Compound & Space group & System & Functional & Remark & Result & experiment \\
\hline
CdHgTe2 & P3m1 & - & DFT-LDA & - & bulk modulus 45 GPa & - \\
RuAl$_{2}$ & I4/mmm, tetragonal & - & PET-OMat-S (machine-learned potential) & - & lowest optical phonon at the zone centre (negative if imaginary) 238.1 cm⁻¹ & - \\
CuGaSeTe & P3m1, trigonal & - & DFT-LDA & - & density of states within about 0.2 eV of the Fermi level 0.539 states/eV per atom & - \\
MnGeO$_{4}$ & Cmmm, orthorhombic & - & revPBE & not the ground state & largest spin moment on one atom 2.528 μB & - \\
RuHfSr2O6 & P4/mmm, No. 123 & - & SevenNet-l3i5 (machine-learned potential) & - & shear modulus (Hill average) 81.90 GPa; Young's modulus (Hill average) 212.3 GPa; elastic constant C11 281.5 GPa; elastic constant C12 151.3 GPa; elastic constant C13 95.27 GPa; elastic constant C33 313.9 GPa & - \\
NaAgCl2 & P-3m1 & - & DFT (PBEsol) & - & calculated band gap 1.49 eV & - \\
Bi$_{2}$Te$_{2}$S & R$\bar{3}$m, rhombohedral & +3.6% biaxial strain in the (0001) plane, other dimensions held & PBE+D3(BJ) & - & energy relative to the unstrained cell 23.31 meV/atom; mean in-plane stress, positive in tension 3.142 GPa & - \\
Pb$_{2}$HfSnO$_{6}$ & P4/mmm, tetragonal & at 5 GPa & SevenNet-l3i5 (machine-learned potential) & - & volume 13.8 Å³/atom & - \\
Cd4S3Se & P3m1 & at 4 GPa & DFT (PBE) & - & lowest optical phonon at the zone centre (negative if imaginary) 25.08 cm⁻¹ & - \\
In$_{2}$PAs & P$\bar{4}$m2, tetragonal & at 2 GPa & GFN1-xTB (tight binding) & - & lowest optical phonon at the zone centre (negative if imaginary) 13.06 cm⁻¹ & - \\
TmPdCoGe$_{2}$ & P4/nmm, tetragonal & - & DFT (PBE) & - & volume 17.1 Å³/atom & - \\
Y$_{2}$Ga$_{3}$Al$_{3}$N$_{8}$ & Pm, monoclinic & - & PET-OMAD-S (machine-learned potential) & - & bulk modulus 158 GPa & - \\
Ga$_{2}$B$_{4}$N$_{5}$As & P3m1, trigonal & at 1 GPa & PBE+D3(BJ) & - & density of states within about 0.4 eV of the Fermi level 0.189 states/eV per atom & - \\
Cs$_{2}$SnF$_{6}$ & P$\bar{3}$m1, trigonal & - & CHGNet 0.3.0 (machine-learned potential) & - & volume 21.1 Å³/atom & - \\
InBAsSb & R3m, rhombohedral & - & MACE-MPA-0 (machine-learned potential) & without LO-TO splitting & top optical phonon 466 cm-1 & - \\
2H-GaAs & - & at 2 GPa & r2SCAN meta-GGA & - & volume 22.3 Å³/atom & GaAs (F-43m) at ambient pressure: volume = 22.59 Å³/atom (diffraction) \\
In$_{2}$GaAlS$_{5}$O & Cm, monoclinic & - & mBJ & - & mean electron mass 0.25 m_e & - \\
Mn2Sn4O9F2 & C2/m & - & PBE+U & - & lattice constant a 15.89 Å; lattice constant b 3.877 Å; lattice constant c 10.46 Å; β of the conventional cell 130.8 ° & - \\
fcc Ni & - & - & PET-OMat-S (machine-learned potential) & - & bulk modulus 207 GPa & bulk modulus = 186 GPa (fcc) \\
CsInO$_{2}$ & P6$_{3}$/mmc, hexagonal & at 8 GPa & DFT-LDA & - & hole mass (harmonic mean over directions) 0.947 m_e & - \\
Ni2GeSi & Pmc21 & -0.5% uniaxial strain along [010] & DFT-LDA & - & calculated band gap 0.00 eV & - \\
tetragonal perovskite PbTiO$_{3}$ & - & at 16 GPa & DFT (PBE) & - & change in volume -17.40 % & - \\
BaSrZrHfO$_{6}$ & Pmmm, orthorhombic & - & rVV10+U & doubtful & hole mass (harmonic mean over directions) 1.302 m_e & - \\
MgFe2O4 & I41/amd & -2.4% uniaxial strain along [100] & DFT (PBEsol) & - & largest spin moment on one atom 3.688 μB; energy relative to the unstrained cell 3.149 meV/atom; uniaxial stress, positive in tension -3.515 GPa & MgFe2O4 (spinel, Fd-3m): ordered moment = 3.89 μB (for Fe, Fe3+ on tetrahedral A site, 14 mol% Mg on A sites, neutron diffraction) \\
InGaN$_{2}$ & P3m1, trigonal & at 3 GPa & GFN1-xTB (tight binding) & - & volume 14.5 Å³/atom & - \\
MgW & Cmmm, orthorhombic & +1.5% biaxial strain in the (001) plane & DFT (PBE) & - & volume 17.6 Å³/atom & unstrained MgW (P2/c): volume = 32.58 Å³/atom (diffraction) \\
Fe$_{2}$BiAsO$_{6}$ & R3, rhombohedral & +3% biaxial strain in the (0001) plane & DFT (PBEsol) & - & strain normal to the (0001) plane -1.893 % & - \\
TaAs$_{2}$ & I4/mmm, tetragonal & - & DFT (PBEsol) & - & density 11.19 g/cm³; mean distance to the nearest neighbour 2.760 Å; lattice constant a 3.397 Å; lattice constant c 8.504 Å; mean distance from the As site to its 8 nearest neighbours 2.790 Å & TaAs2 (NbAs2 type, C2/m): density = 10.34 g/cm³ (X-ray density, X-ray diffraction) \\
Pd$_{2}$PtCo$_{3}$O$_{6}$ & C2/m, monoclinic & at 5 GPa & DFT (PBE) & - & lattice constant a 11.97 Å; lattice constant b 2.830 Å; lattice constant c 8.828 Å; density 9.154 g/cm³; mean distance to the nearest neighbour 1.923 Å; shortest distance from Pt to its first shell of neighbours 1.992 Å & - \\
PbAsO$_{3}$ & Fm$\bar{3}$m, cubic & at 2 GPa & DFT (PBEsol) & - & lattice constant a 7.879 Å; density 8.967 g/cm³; mean distance to the nearest neighbour 2.073 Å; shortest distance from Pb to its first shell of neighbours 2.787 Å; longest distance from Pb to its first shell of neighbours 2.787 Å; change in volume -1.181 % & - \\
8H-SiC & P6$_{3}$mc, hexagonal & +1% biaxial strain in the (0001) plane & DFT (PBEsol) & - & strain normal to the (0001) plane -0.211 % & - \\
TaSbO$_{5}$ & Pm, monoclinic & -0.8% biaxial strain in the (100) plane & HSE06@PBE & - & calculated smallest direct gap 4.217 eV & - \\